Simulation summary

| formula | space group | system | functional | result | experimental value |
|---|---|---|---|---|---|
| InNaS2 | P3m1 | - | PET-MAD-S 1.6 (machine-learned potential) | cell volume per atom 23 Å^3/atom | InNaS2 (R-3m): volume = 20.76 Å³/atom (diffraction) |
| AgLaO2 | P63/mmc | - | SCAN+rVV10 | cell volume per atom 16 Å^3/atom | - |
| ordered Mg0.5Hg0.5Se0.75Te0.25 | R3m | -2% biaxial strain in the (11-20) plane | r²SCAN | a-axis lattice constant 4.345 Å; c lattice constant 41.69 Å; mass per unit volume 5.838 g/cm3; average distance from each atom to its closest neighbor 2.606 Å; shortest bond length from Se to its first coordination sphere 2.548 Å; maximum first-shell Se–neighbour separation r_max 2.678 Å | - |
| ordered In0.25Al0.75As | R3m | - | r²SCAN | a-axis lattice constant 4.088 Å; c lattice constant 40.13 Å; mass per unit volume 4.250 g/cm3; average distance from each atom to its closest neighbor 2.473 Å | - |
| ordered MoGe0.25Sn0.75 | P-6m2 | - | rev-vdW-DF2 | near-Fermi-level density of states (DOS, window half-width ≈ 0.2 eV) 0.672 states/eV per atom | - |
| BaIKSe | P4/mmm | - | r²SCAN | frequency of the lowest Γ-point optical mode (negative values denote imaginary frequencies) 36.75 cm⁻¹; isotropic average of the lattice thermal conductivity tensor at 300 K 2.679 W/m·K; κL (⊥ c, 300 K) 2.995 W/m·K; lattice contribution to the c-axis thermal conductivity at 300 K 2.046 W/m·K; lattice thermal conductivity (κxx + κyy + κzz)/3 at 300 K with one isotope per element 2.687 W/m·K | - |
| Ge5Si | P21 | - | GGA-PBEsol | polycrystalline P-wave velocity 4.872 km s⁻¹; transverse wave speed cT in a polycrystalline solid 3.011 km s⁻¹; Debye temperature from elastic constants 364.5 K | - |
| Cs2I2K2O | I4/mmm | - | LDA | reciprocal of the direction-averaged inverse hole effective mass 2.371 m_0; shear modulus (VRH average) 5.19 GPa; polycrystalline Young's modulus (Hill) 14.15 GPa; single-crystal elastic constant C11 34.94 GPa; single-crystal elastic constant C12 16.10 GPa; single-crystal elastic constant C13 5.96 GPa | - |
| HLiTe | Ama2 | - | PBE0 | calculated minimum vertical band gap 3.716 eV | - |
| AgCs2F6Ga | P-3m1 | - | ωB97X | calculated band gap Eg 10.0 eV | - |
| FeIr2Mo | I-4m2 | - | PET-OMat-S (machine-learned potential) | single-crystal elastic constant C44 198.0 GPa; Poisson's ratio (Hill) 0.209; polycrystalline P-wave velocity 5.049 km s⁻¹; transverse wave speed cT in a polycrystalline solid 3.061 km s⁻¹; Debye temperature from elastic constants 420.7 K | - |
| ordered Rb0.5K2.5P | P3m1 | - | r²SCAN | ΔEf -0.3 eV/atom | - |